DFT results

- hexagonal TaNbN₂ (space group P6̄m2), (112̄0) plane strained biaxially by +1%: DFT-PBE (112̄0) out-of-plane strain -0.613 %
- hexagonal boron nitride, under +0.75% shear between [112̄0] and [11̄00]: non-SCC DFTB+LJ (tight binding) (remark: doubtful) hole effective mass (harmonic mean over directions) 0.951 mₑ
- rock-salt TiN (space group Fm-3m), +1% biaxial strain in the (110) plane: DFT-PBE DOS within ~0.2 eV of E_F 0.435 states/eV per atom, mean magnitude of the group velocity on the Fermi surface 6.851 10⁵ m/s, energy relative to the unstrained structure 3.285 meV atom⁻¹, avg. in-plane stress (+ = tension) 5.559 GPa
- cubic PdNiSi (space group F4̄3m): WC DOS within ~0.2 eV of E_F 0.606 states/eV per atom, mean magnitude of the group velocity on the Fermi surface 6.702 10⁵ m/s
- L12 Ag₃In, uniaxial strain ε = +3% along [001]: DFT (LDA) (remark: doubtful: the k-mesh, or the interpolation on it, may be too coarse) mean atomic volume 17.2 A^3/atom; vs experiment: unstrained Ag3In (Pm-3m): volume 17.79 Å³/atom (diffraction)
- monoclinic KFeCr₂O₈ (space group C2/m): SevenNet-l3i5 (machine-learned potential) mean atomic volume 16.3 A^3/atom
- trigonal Hg₃Zn₃TeS₂Se₃ (space group P31m): DFT-PBE mean atomic volume 26.6 A^3/atom
- IrNi2Cu2Al5 (space group Cm), +1% biaxial strain in the (001) plane: DFT (r2SCAN) DOS within ~0.2 eV of E_F 0.344 states/eV per atom
- tetragonal Ta₃Nb₂Ru₅ (space group P4/mmm), (110) plane strained biaxially by -2%: PET-MAD-S 1.6 (machine-learned potential) (remark: doubtful: it relaxed to a cell whose proportions differ from the given one's by over 8%) mean atomic volume 15.5 A^3/atom
- HfSnS₂Se₂, ultrathin sheet, in-plane uniaxial ε = -1%, ⊥ shortest lattice translation: hybrid DFT (HSE06) computed lowest direct band-gap energy E_dir 1.248 eV
- tetragonal HfFe₂InSb (space group I4mm): DFT-PBE E_form 0.18 eV atom⁻¹
- tetragonal Ba₂RuTaO₆ (space group P4/mmm): DFT-PBEsol DOS within ~0.2 eV of E_F 0.306 states/eV per atom, spin polarization near the Fermi level -27.23 %, maximum local spin moment 0.712 μ_B
- orthorhombic FeSO₄ (ferrous sulfate) (space group Pnma), uniaxial strain ε = +3% along [001]: B3LYP net spin moment 0.67 μB per atom
- FePb2TaO6 (space group Fm-3m), +2% biaxial strain in the (111) plane: DFT-PBE (remark: doubtful) net spin moment 0.50 μB per atom
- orthorhombic WMo₅C₆ (space group Amm2): DFT-PBEsol mean atomic volume 10.2 A^3/atom
- trigonal BaCd₂P₂ (space group P3̄m1), (112̄0) plane strained biaxially by +1%: GW (G₀W₀@PBE) computed lowest direct band-gap energy E_dir 1.039 eV; vs experiment: unstrained BaCd2P2 (P-3m1): band gap 1.46 eV (powder, photoluminescence)
- rhombohedral TiCo₃O₆ (space group R3): MACE-MPA-0 (machine-learned potential) G_Hill 51.84 GPa, aggregate Young's modulus Y (VRH) 139.3 GPa, C11 229.9 GPa, C12 123.7 GPa, C13 103.0 GPa, C33 219.8 GPa
- tetragonal BaAg₂Se₂ (space group I4/mmm): PBE+D4 mean atomic volume 24.3 A^3/atom
- Zr2SSe3, sheet: DFT (r2SCAN) electron affinity χ 5.57 eV
- orthorhombic SiO₂ (silica) (space group Fddd): DFT-PBEsol hole effective mass (harmonic mean over directions) 2.342 mₑ
- trigonal BeZnSeTe (space group P3m1), (0001) plane strained biaxially by -0.75%: DFT-PBE (0001) out-of-plane strain 0.307 %
- tetragonal Al₆P₅As (space group P4̄m2), pressurized to 3 GPa: GFN1-xTB (tight binding) mean atomic volume 20.6 A^3/atom
- trigonal Ba₃SrNb₂O₉ (space group P3̄m1): HSE06@PBE computed VBM–CBM gap 4.86 eV
- trigonal Fe₃CoPd₂ (space group P3m1): MS2 net spin moment 1.83 μB per atom
- orthorhombic In₂YAlN₄ (space group Ama2): DFT (r2SCAN) theoretical density 5.652 g/cm³, average nearest-neighbor distance ⟨d_NN⟩ 2.011 angstrom, a-axis length 6.957 angstrom, unit-cell edge length b 6.926 angstrom, c lattice constant 9.793 angstrom
- trigonal GaAlN₂ (space group P3m1): MACE-MPA-0+D3(BJ) (machine-learned potential) G_Hill 106.8 GPa, aggregate Young's modulus Y (VRH) 267.2 GPa, C11 335.9 GPa, C12 125.1 GPa, C13 78.48 GPa, C33 371.1 GPa
- hexagonal SiC (silicon carbide) (space group P6₃/mmc): DFT (r2SCAN) (remark: doubtful: it includes the strain energy of another functional's geometry) relative total energy (P3m1 phase taken as zero) 352.8 meV atom⁻¹
- monoclinic Sc₂InGaAl₂N₆ (space group C2), C2-type order, 43% pairs of dissimilar atoms: DFT-PBEsol mean atomic volume 10.3 A^3/atom
- rhombohedral B₁₃Ge₂ (space group R3̄m): PET-OMAD-S (machine-learned potential) E_form 0.33 eV atom⁻¹
- tetragonal Co₃Ag (space group I4/mmm), in the ferromagnetic phase: DFT-PBE a-axis length 3.699 angstrom, c lattice constant 7.371 angstrom, theoretical density 9.376 g/cm³, average nearest-neighbor distance ⟨d_NN⟩ 2.611 angstrom
- tetragonal WSeO₆ (space group P4mm): revTPSS (remark: doubtful: it includes the strain energy of another functional's geometry) E_form -0.95 eV atom⁻¹
- Hf3NbO8 (space group Amm2): MACE-MPA-0 (machine-learned potential) (remark: without LO-TO splitting) top zone-centre optical mode 673 cm⁻¹